Simulation summary

* hexagonal PbHgSeTe (P63mc, No. 186): PBE+D3(BJ) (remark: doubtful) mean electronic relative permittivity 12.52, long-wavelength refractive index (mean over directions) 3.538
* cubic boron nitride, at 4.5 GPa: DFT (LDA) mean electronic relative permittivity 4.529; vs measured: BN (cubic, F-43m) at ambient pressure: electronic permittivity 4.5 (300 K)
* trigonal Ti2Si3C5 (P3m1, No. 156), at 5 GPa: DFT-PBEsol (remark: doubtful) mean electronic relative permittivity 11.78, long-wavelength refractive index (mean over directions) 3.432
* InAlN2 (R3m): DFT-PBE (remark: doubtful) mean electronic relative permittivity 6.803, long-wavelength refractive index (mean over directions) 2.608
* cubic Mg3Ag2S4 (magnesium silver sulfide) (P-43m, No. 215): DFT-PBEsol (remark: doubtful) mean electronic relative permittivity 6.255, long-wavelength refractive index (mean over directions) 2.501
* 3R-molybdenum disulfide (R3m, No. 160), -3% biaxial strain in the (0001) plane, other dimensions held: PBE+D2 mean electronic relative permittivity 13.16; vs measured: unstrained MoS2 (2H, P63/mmc): electronic permittivity 15.2 (in the basal plane, infrared reflectivity)
* monoclinic hafnium diselenide (P21/c, No. 14), +2% biaxial strain in the (100) plane, other dimensions held: DFT-r2SCAN (remark: doubtful) mean electronic relative permittivity 11.11, long-wavelength refractive index (mean over directions) 3.332; vs measured: unstrained HfSe2 (P-3m1): electronic permittivity 8.05 (in the basal plane, infrared reflectivity), refractive index 2.84
* rutile titanium dioxide, +1% biaxial strain in the (001) plane, other dimensions held: DFT-r2SCAN mean electronic relative permittivity 6.986, long-wavelength refractive index (mean over directions) 2.643, birefringence (extraordinary less ordinary index) 0.259; vs measured: unstrained TiO2 (rutile, P42/mnm): electronic permittivity 7.37 (weighted mean over directions), refractive index 2.616 (at 589 nm, lower of two principal indices), size of the birefringence 0.287 (mean value)
* rock-salt RbI (Fm-3m): revPBE mean electronic relative permittivity 2.534, long-wavelength refractive index (mean over directions) 1.592, birefringence (extraordinary less ordinary index) 0.000; vs measured: electronic permittivity 2.58 (squared refractive index extrapolated from visible to infinite wavelength), refractive index 1.6474 (at 589.3 nm)
* gallium phosphide: DFT-PBE mean electronic relative permittivity 10.39, long-wavelength refractive index (mean over directions) 3.223, birefringence (extraordinary less ordinary index) 0.000; vs measured: electronic permittivity 9.04 (300 K), refractive index 3.2 (optical region)
* hexagonal Ga2ScN3 (gallium scandium nitride) (P63mc, No. 186), on the lattice of Ga2AlN3: DFT-r2SCAN mean electronic relative permittivity 5.691, long-wavelength refractive index (mean over directions) 2.386, birefringence (extraordinary less ordinary index) -0.006
* cubic cesium sodium yttrium chloride (Fm-3m, No. 225), on the lattice of Cs2NaLaCl6: DFT-PBEsol mean electronic relative permittivity 2.727, long-wavelength refractive index (mean over directions) 1.651, birefringence (extraordinary less ordinary index) 0.000
* ZnTiO3 (R-3), on the lattice of CdTiO3: DFT-PBE mean electronic relative permittivity 5.523, long-wavelength refractive index (mean over directions) 2.350, birefringence (extraordinary less ordinary index) -0.345
* wurtzite zinc selenide, -0.75% biaxial strain in the (0001) plane: DFT-PBEsol (remark: doubtful) mean electronic relative permittivity 7.230, long-wavelength refractive index (mean over directions) 2.689; vs measured: unstrained ZnSe (F-43m): electronic permittivity 6, refractive index 2.4 (at 2500 nm)
* monoclinic MgCd2SeTe2 (Cm, No. 8), +3% uniaxial strain along [010], other dimensions held: DFT-PBEsol (remark: doubtful) mean electronic relative permittivity 7.415, long-wavelength refractive index (mean over directions) 2.723
* Y2AlInN4 (R3m): DFT-PBEsol (remark: doubtful) mean electronic relative permittivity 9.260, long-wavelength refractive index (mean over directions) 3.043
* MgHgS2 (R3m): DFT-PBE (remark: doubtful) mean electronic relative permittivity 6.770, long-wavelength refractive index (mean over directions) 2.602
* trigonal ordered Mg0.5Cd0.5Te (P3m1, No. 156), +0.75% biaxial strain in the (0001) plane: DFT-PBEsol (remark: doubtful) mean electronic relative permittivity 6.950
* wurtzite H4NF, -0.5% biaxial strain in the (0001) plane: DFT-PBEsol mean electronic relative permittivity 1.832, long-wavelength refractive index (mean over directions) 1.354, birefringence (extraordinary less ordinary index) 0.002; vs measured: unstrained H4NF (solid, P63mc): refractive index 1.315 (at 589 nm)
* tetragonal ordered AlAs0.5P0.5 (P-4m2, No. 115), -1% uniaxial strain along [110]: PBE+D3(BJ) mean electronic relative permittivity 8.822
* niningerite (magnesium sulfide): PBEsol+D3(BJ)-ATM mean electronic relative permittivity 5.536, long-wavelength refractive index (mean over directions) 2.353, birefringence (extraordinary less ordinary index) 0.000; vs measured: electronic permittivity 5.11 (rock-salt), refractive index 2.271 (at 589 nm, 298 K)
* hexagonal ordered ZnCl1.5Br0.5 (P-6m2, No. 187): DFT-PBEsol (remark: doubtful) mean electronic relative permittivity 4.128
* CdIn2Te4 (I-4), on the lattice of CdGa2Te4: DFT (LDA) (remark: doubtful) mean electronic relative permittivity 12.44, long-wavelength refractive index (mean over directions) 3.527
* wurtzite magnesium telluride: DFT-PBEsol mean electronic relative permittivity 5.565, long-wavelength refractive index (mean over directions) 2.359, birefringence (extraordinary less ordinary index) 0.026
* PbSi5N8 (R-3m): DFT-PBE (remark: doubtful) mean electronic relative permittivity 6.334
* Tl3SbS3 (R3m): DFT-PBEsol (remark: doubtful) mean electronic relative permittivity 11.64, long-wavelength refractive index (mean over directions) 3.412
* MgO (P63/mmc): DFT-PBE mean electronic relative permittivity 2.644; vs measured: MgO (Fm-3m): electronic permittivity 3 (from n squared)
* aluminum arsenide: DFT-PBEsol mean electronic relative permittivity 9.593; vs measured: electronic permittivity 8.16 (300 K)
* hexagonal ordered Sn0.5Si0.5C (P63mc, No. 186), -1.5% uniaxial strain along [0001], other dimensions held: DFT-PBEsol mean electronic relative permittivity 8.329
* AlB3P4 (P-43m), +1.5% uniaxial strain along [111]: DFT-PBEsol (remark: doubtful) mean electronic relative permittivity 10.11
* orthorhombic Y2ScInN4 (yttrium scandium indium nitride) (Pmmm, No. 47), +2.25% shear strain between [100] and [010]: DFT-PBE (remark: doubtful) mean electronic relative permittivity 10.93, long-wavelength refractive index (mean over directions) 3.306
* orthorhombic silver sulfide (Cmcm, No. 63), -2.4% biaxial strain in the (100) plane: DFT-PBEsol (remark: doubtful) mean electronic relative permittivity 11.40, long-wavelength refractive index (mean over directions) 3.376; vs measured: unstrained Ag2S (P21/c): refractive index 3.55 (at 589 nm, only one index listed)